DFT results

Al2Te3 (#9), (010) facet, 12.7-Å-thick slab
functional: HSE06
calculated electronic band gap: 1.77 eV
experimental value: bulk Al2Te3 (phase not stated): band gap = 2.5 eV

ScCuGe (#189)
functional: r2SCAN
lattice parameter along the a axis: 6.499 Å
unit cell dimension c: 3.961 Å
ρ_calc: 6.228 g/cc
mean distance to the closest neighbouring atom: 2.600 Å
shortest nearest-neighbor distance: 2.513 Å
experimental value: a = 6.518 Å (Guinier powder X-ray diffraction)

Y2Rh2Zn (#15), (100) facet, 19.1-Å-thick slab
functional: r2SCAN
density of electronic states g(E) within roughly 0.2 eV on either side of the Fermi level: 0.536 states/eV per atom

MgPb3Se2Te2 (#160), Cl-on-Se substitution (Cl(Se)) (next to 3 Mg and 3 Pb), site fraction 1/8
functional: HSE06
calculated width of the largest electronic gap close to EF: 0.700 eV
calculated E_LUMO − E_HOMO: 0.000 eV